UPS (P4/nmm): theory against experiment

Band gap. Calculations give 0.00 eV with HISS, 0.00 eV with LDA+SOC, 0.00 eV with PBE, 0.00 eV with r²SCAN, 0.00 eV with HSE06, 0.00 eV with PBEsol+U, 0.00 eV with PBEsol, 0.00 eV with r²SCAN+rVV10, 0.00 eV with PBEsol+D4, 0.00 eV with LDA, 0.00 eV with WC, 0.00 eV with AM05+U+SOC, 0.00 eV with BEEF-vdW and 0.00 eV with OFR2. Measurements give 0 eV (metallic, no gap).

Volume. Calculations give 20 Å³/atom with r²SCAN, 18.82 Å³/atom with PBE, 19.71 Å³/atom with r²SCAN+rVV10, 17.82 Å³/atom with PBEsol, 18.54 Å³/atom with MACE-MPA-0 (machine-learned potential), 18.76 Å³/atom with SevenNet-l3i5 (machine-learned potential), 19.57 Å³/atom with BEEF-vdW, 19.55 Å³/atom with PBEsol+U, 18.58 Å³/atom with PET-OMat-S (machine-learned potential) and 17.44 Å³/atom with LDA. Experiment gives 19.34 Å³/atom (diffraction).

Debye temperature. Calculations give 308.5 K with SevenNet-l3i5 (machine-learned potential), 343.8 K with PBEsol and 324 K with r²SCAN. Measurements give 267 K (single crystal, calorimetric, low-temperature heat capacity).

Lattice constant a. Calculations give 3.713 Å with PBEsol. Experiment gives 3.813 Å (diffraction).

Lattice constant c. Calculations give 7.767 Å with PBEsol. In the lab it is 7.981 Å (ZrSiS type).

Net moment. Calculations give 0.662 μB/atom with HSE12s, 0.675 μB/atom with HISS, 0.481 μB/atom with AM05+U+SOC, 0.589 μB/atom with LDA, 0.717 μB/atom with TM, 0.7 μB/atom with OFR2, 0.717 μB/atom with PBE, 0.647 μB/atom with PBEsol+D4, 0.668 μB/atom with PBEsol, 0.829 μB/atom with r²SCAN, 0.652 μB/atom with WC, 0.721 μB/atom with PBEsol+U, 0.712 μB/atom with HSE06 and 0.172 μB/atom with LDA+SOC. Experiment gives 0.3467 μB (saturation moment per atom, 5 K, spontaneous moment from easy-axis magnetisation) and 0.3433 μB (saturation moment per atom, single crystal, 20 K, vibrating-sample magnetometry).